Na2Sr(OH)2S·6H2O (P4mm, #99) by r²SCAN+rVV10 -> average volume per atom 9.1 Å3/atom
F6InSc (R-3, #148) by DFT (r2SCAN) -> average volume per atom 15.2 Å3/atom
Ag2BaO2 (I41/amd) by DFT-PBE -> average volume per atom 19.3 Å3/atom
Na(HF)2F·H2O (C2) by r²SCAN+rVV10 -> average volume per atom 9.8 Å3/atom
NO2 (R3m, #160) by r²SCAN+D4 -> average volume per atom 12.7 Å3/atom [experimental value: NO2 (P21/c): volume 13.54 Å³/atom (228 K, diffraction)]
Cu4MnSb2 (R-3m, #166) by r²SCAN+rVV10 -> average volume per atom 16.4 Å3/atom
CeCl6Li2 (P-31m, #162) by r²SCAN+rVV10 -> average volume per atom 23.9 Å3/atom
Gd2Co3Be (R-3m) by DFT (r2SCAN) -> average volume per atom 15.7 Å3/atom
K6Pb (R-3, #148) by DFT (r2SCAN) -> average volume per atom 67.8 Å3/atom
CrTe2Tl (P-3m1, #164) by DFT (r2SCAN) -> average volume per atom 29.1 Å3/atom
O5SiU (P4/n, #85) by DFT (r2SCAN) -> average volume per atom 13.8 Å3/atom
GaLiPtTi (P4/nmm, #129) by DFT (r2SCAN) -> average volume per atom 15.0 Å3/atom
BiBeCl5 (C2/m) by r²SCAN+rVV10 -> average volume per atom 26.4 Å3/atom
AuCsO (Cmcm, #63) by r²SCAN+rVV10 -> average volume per atom 29.1 Å3/atom [experimental value: AuCsO (I4/mmm): volume 26.54 Å³/atom (diffraction)]
H7MgV2 (R-3m, #166) by DFT-PBE -> average volume per atom 6.1 Å3/atom
AsCaCuF (P4/nmm, #129) by DFT (r2SCAN) -> average volume per atom 16.3 Å3/atom